Computed values

When ScPb2TaO6 (Fm-3m) is measured, the highest zone-centre phonon is 830 cm⁻¹ (Raman scattering). PBEsol gives ScPb2TaO6 in Pmm2 (remark: without LO-TO splitting) an ω$_{max}$(Γ) of 745 cm-1.
SevenNet-0 (machine-learned potential) gives ordered Ba$_{0.5}$Ca$_{0.5}$Si$_2$ in C222$_1$, No. 20 (+0.75% biaxial strain parallel to (010)) a volume of 23.7 Å^3/atom.
HSE06@PBE gives SnGe3Si2N8 in Pm (-1.6% biaxial strain in the (001) plane) a theoretical smallest valence-to-conduction band gap at the same k-point of 3.611 eV.
Measurements on ZnTe (P63mc) find a volume of 27.59 Å³/atom (diffraction). PW91 predicts that wurtzite ZnTe in P6$_3$mc, No. 186 has a volume of 29.2 Å^3/atom.
LDA predicts that a 2D form of TiBr$_2$ (uniaxial ε = -1.2% along the shortest lattice translation) has a m$_e$* of 1.10 mₑ.
PBEsol predicts that Pt$_2$PdNiSi$_4$ in Pm, No. 6 has a lattice parameter along the a axis of 5.453 Å, a lattice parameter b of 3.495 Å, a cell parameter along the c axis of 5.901 Å, a crystal density of 9.857 g/cm³, an average distance from each atom to its closest neighbor of 2.371 Å and a conventional unit-cell parameter β of 90.13 °.
When LaAs (Fm-3m) is measured, the bulk modulus is 92 GPa. PBE gives rock-salt LaAs in Fm$\bar{3}$m, No. 225 a bulk modulus K of 66 GPa.
PBEsol gives Cd$_2$InPO$_2$ in I4/mmm, No. 139 a DOS within ~0.2 eV of E$_F$ of 0.113 states/eV per atom.
rigid-ion Morse (force field) predicts that ordered Sn$_{0.5}$Si$_{0.5}$O$_2$ in Cmmm, No. 65 (+1.6% biaxial strain parallel to (001)) has an energy relative to the unstrained structure of 7.566 meV/atom and a mean biaxial stress (tension positive) of 7.341 GPa.
rev-vdW-DF2 gives PtPdSe$_4$ in P2$_1$/c, No. 14 (+1% uniaxial deformation along [010]) a volume of 22.4 Å^3/atom.
PBE+D3(BJ) gives In3SbS2Se4 in Cm (+0.5% uniaxial strain along [100]) a longest In–neighbour distance in the first coordination sphere of 2.962 Å and a ⟨ε$_⊥$⟩ of -0.135 %.
PBE gives CoAgGaSb in Pmn2$_1$, No. 31 a crystal density of 8.465 g/cm³, an average distance from each atom to its closest neighbor of 2.533 Å, a lattice parameter along the a axis of 3.805 Å, a lattice parameter b of 7.101 Å, a cell parameter along the c axis of 5.202 Å and an average Ga-site bond length (6 nearest neighbors) of 2.571 Å.
SevenNet-l3i5 (machine-learned potential) predicts that Ta$_2$Nb$_2$CrN$_5$ in C2/m, No. 12 has a Hill shear modulus of 62.08 GPa, a Hill-averaged Young's modulus of 170.5 GPa, a Poisson's ratio (Hill) of 0.373, a v$_L$ (polycrystal) of 5.373 km/s, a S-wave velocity of the polycrystalline material of 2.417 km/s and a Debye characteristic temperature from elastic data of 371.1 K.
PBE gives Ba$_2$ZrTe$_4$ in I4/mmm, No. 139 ((001) biaxial strain, ε$_∥$ = -2.4%, ε$_⊥$ = 0) an energy relative to the unstrained structure of 13.46 meV/atom and a mean biaxial stress (tension positive) of -2.412 GPa.
PBE predicts that Ge3Si3N8 in P-6 (+0.5% biaxial strain in the (0001) plane) has an ε$_s$ of 9.2.
EAM (force field) gives Pd$_2$Ag$_3$ in P4/mmm, No. 123 a frequency of the lowest Γ-point optical mode (negative values denote imaginary frequencies) of 50.79 cm-1.
PBEsol gives ZrSn$_3$S$_8$ in R$\bar{3}$m, No. 166 (+1.5% biaxial strain parallel to (0001)) a theoretical smallest valence-to-conduction band gap at the same k-point of 0.590 eV.
PBEsol predicts that Ru$_2$AsS in Pmm2, No. 25 (remark: doubtful: it includes the strain energy of another functional's geometry) has a formation energy per atom of -0.03 eV atom⁻¹.
vdW-DF-cx gives KLaNbRuO$_6$ in F$\bar{4}$3m, No. 216 a DOS within ~0.2 eV of E$_F$ of 0.426 states/eV per atom, a spin polarisation near the Fermi level of -10.47 % and a largest local spin magnetic moment μ$_{spin}$ of 0.216 μB.
PBEsol gives PbSiGe$_2$ in P3m1, No. 156 a DOS within ~0.2 eV of E$_F$ of 0.144 states/eV per atom and a ⟨v$_F$⟩ of 4.098 10⁵ m/s.
PBEsol gives ordered Mg$_{0.5}$Zn$_{0.5}$O in P$\bar{6}$m2, No. 187 a lattice parameter along the a axis of 3.476 Å, a cell parameter along the c axis of 4.277 Å, a crystal density of 4.514 g/cm³, an average distance from each atom to its closest neighbor of 2.007 Å, a shortest bond length from O to its first coordination sphere of 2.007 Å and a longest O–neighbour distance in the first coordination sphere of 2.138 Å.
LDA predicts that TiNbGe$_2$ in Amm2, No. 38 (+0.75% biaxial strain parallel to (100)) (remark: doubtful: it includes the strain energy of another functional's geometry) has an energy relative to the unstrained structure of 3.565 meV/atom.
PET-OMAD-S+D3(BJ) (machine-learned potential) predicts that ordered InP$_{0.25}$As$_{0.75}$ in Cmm2, No. 35 (+1.2% biaxial strain parallel to (100)) has a frequency of the lowest Γ-point optical mode (negative values denote imaginary frequencies) of 48.41 cm-1.
MACE-MPA-0 (machine-learned potential) gives NiCo$_5$Pd$_2$ in P3m1, No. 156 (+1.5% biaxial strain parallel to (0001)) a volume of 12.5 Å^3/atom.